Calculated properties

r2SCAN+D3(BJ) run on SnS2 [R-3m], +0.5% biaxial strain in the (10-10) plane finished: calculated band gap Eg = 1.68 eV [measured: unstrained SnS2 (2H polytype, hexagonal layered, P-3m1): band gap 2.48 eV (single crystal, 0 K, FTIR optical absorption)]
HSE run on InGa₃Al₄N₂Sb₆ [Cm] finished: calculated band gap Eg = 0.26 eV
TPSS run on Ta₂Ti₂BiSb [I4mm] finished: calculated band gap Eg = 0.00 eV
HSE run on Pb4SSe2Te [F222], +3% biaxial strain in the (110) plane, other dimensions held finished: calculated band gap Eg = 0.58 eV
HSE run on Zr₂PdAg₃Al₂ [P3m1] finished: calculated band gap Eg = 0.00 eV
r²SCAN run on Zr₈Cu₂GaPd [P422] finished: calculated band gap Eg = 0.00 eV
r2SCAN+SOC run on Ta₂Ir₅RuGe₄ [I4/mmm] finished: calculated band gap Eg = 0.00 eV
HSE run on MnFe3C4 [Pmm2] finished: calculated band gap Eg = 0.00 eV
DFT-LDA run on Mg₄Rh₈Al₃Si [Pm3̄m] finished: calculated band gap Eg = 0.00 eV
PBEsol+SOC run on FePt₂Pd [Pmmm], at the lattice parameters of FePt₂Ni finished: calculated band gap Eg = 0.00 eV
HSE run on InAl₃P₃As [P3m1] finished: calculated band gap Eg = 2.13 eV
WC run on InAlS₃ [P6₃/mmc], under biaxial strain of +2% in the (101̄0) plane finished: calculated band gap Eg = 0.96 eV
HSE06+D3 run on ZrTiSe₂S₂ [P2/m], +1.5% equibiaxial strain in (100), other strain components zero finished: calculated band gap Eg = 0.94 eV
HSE run on La₂MnAlSe₆ [Fm3̄m] finished: calculated band gap Eg = 0.00 eV
HSE run on vysotskite (PdS) [P42/m], +2.4% uniaxial strain along [100], other dimensions held finished: calculated band gap Eg = 0.85 eV [measured: PdS (P42/m): band gap 1.6 eV (approximate, n-type)]
GGA-PBEsol run on Pt₄Cu₃ [R3], -0.5% axial strain in the [11̄00] direction finished: calculated band gap Eg = 0.00 eV
r²SCAN run on K₂MnCl₄Br₂ [I4/mmm], +2.4% axial strain in the [001] direction finished: calculated band gap Eg = 0.81 eV
OFR2 run on Rb2PdPtO4 [Amm2], -2.4% biaxial strain in the (100) plane finished: calculated band gap Eg = 0.00 eV
HSE run on Cd₂Hg₂Se₃Te [P3m1] finished: calculated band gap Eg = 0.20 eV
HSE run on Ni₂AuSn [Amm2] finished: calculated band gap Eg = 0.00 eV
r²SCAN run on Sb₄Te₄Se₃S [P1], -3% axial strain in the [010] direction finished: calculated band gap Eg = 0.16 eV
HISS+SOC run on Ag₃BiO₄ [Amm2] finished: calculated band gap Eg = 0.00 eV
HSE06+D3(BJ) run on ZrTiSe₆ [P1̄] finished: calculated band gap Eg = 0.49 eV
HSE run on Sr₂ZrAu₃Sb₄ [P4̄m2], at the lattice parameters of Sr₂ZrPd₃Sb₄ finished: calculated band gap Eg = 0.00 eV
MGGAC run on HfZrIr2Co2Pb2 [P-4m2] finished: calculated band gap Eg = 0.00 eV
HISS run on Pt6Ag2Zn [Fmmm], +2.4% biaxial strain in the (001) plane finished: calculated band gap Eg = 0.00 eV
DFT-LDA run on MgCd₄S₃Te₂ [R3m], -3% axial strain in the [0001] direction finished: calculated band gap Eg = 0.28 eV
HSE12s run on TaIrNi₂ [P4/mmm] finished: calculated band gap Eg = 0.00 eV
LC-ωPBE run on PbTiAs2O8 [C2/m] finished: calculated band gap Eg = 9.14 eV
LMBJ run on BaSrCu₂O₈ [P1] finished: calculated band gap Eg = 1.54 eV
HSE run on Zn₅Ir₆Al [Immm], +1% axial strain in the [100] direction finished: calculated band gap Eg = 0.00 eV
HSE run on CsKTl₂Se₄ [I422], I422-type order, 33% pairs of dissimilar atoms finished: calculated band gap Eg = 2.01 eV